BiNiO3 (R3c) was studied in revPBE, where its density of states within about 0.2 eV of the Fermi level equals 0.535 states/eV per atom.
Within PBEsol, orthorhombic tridymite (SiO2) (C2221) (-1% uniaxial strain along [100]) (remark: doubtful) is found to have a hole mass (harmonic mean over directions) of 2.432 m_e.
Experimentally, TaLiO3 (R3c) has a smallest direct gap of 4.9 eV (298 K). Within HSE06, tetragonal TaLiO3 (P4/mbm) is found to have a theoretical smallest direct gap of 4.190 eV.
Within optB88-vdW, TiF2Br2 (Cmmm) (-0.8% biaxial strain in the (010) plane) is found to have an energy relative to the unstrained cell of 1.534 meV/atom and a mean in-plane stress, positive in tension of -1.289 GPa.
Within PBE, trigonal ordered Sc0.25In0.25Al0.5N (P3m1) (ε_biax = -1.5% in the (11-20) plane) is found to have a mean electron mass of 0.28 m_e.
Within PBEsol, monoclinic Ni5Ba2Ge4 (C2/m) (ε_biax = +0.8% in the (010) plane) is found to have a theoretical band gap of 0.0 eV.
hexagonal SiP2O7 (P6_3/m) was studied in HSE06@PBE, where its theoretical band gap equals 7.9 eV.
Within LDA, tetragonal ordered Sn0.25Si0.75 (P-4m2) (+0.75% uniaxial deformation along [110]) (remark: doubtful: the gap is so narrow that the bands may be crossed or inverted) is found to have a theoretical smallest direct gap of 0.366 eV.
Experiment gives CuAl (C2/m) a volume of 14.03 Å³/atom (diffraction). η2-CuAl (initially C2/m) was studied in EAM (force field), where its volume equals 13 Å³/atom.
Within WC, rock-salt PbSe (Fm-3m) (-3% [111] uniaxial strain, lateral dimensions fixed) is found to have an energy relative to the unstrained cell of 6.135 meV/atom and a uniaxial stress, positive in tension of -2.242 GPa.
Within r²SCAN+rVV10, NaVO2 (C2/m) (+0.8% biaxial strain in the (100) plane) is found to have a volume of 10 Å³/atom.
tetragonal PdCoRu2 (P4/mmm) was studied in PW91, where its theoretical band gap equals 0.0 eV.
gamma-Ge3N4 (Fd-3m) was studied in PBE0@PBE, where its theoretical band gap equals 3.8 eV.
Experimentally, ZnFe2O4 (spinel, Fd-3m) has an optical gap of 1.9 eV (bulk). Within PBEsol, spinel ZnFe2O4 (Fd-3m) (spins alternating (001) planes) is found to have a theoretical band gap of 0.0 eV.
Within r²SCAN+rVV10, rhombohedral ordered Cd0.5Zn0.5O (R3m) (ε_biax = -1% in the (11-20) plane) is found to have a theoretical band gap of 0.3 eV.
Within PBE, tetragonal ordered Hf0.5Zr0.5SiO4 (P-4m2) is found to have a theoretical smallest direct gap of 2.305 eV.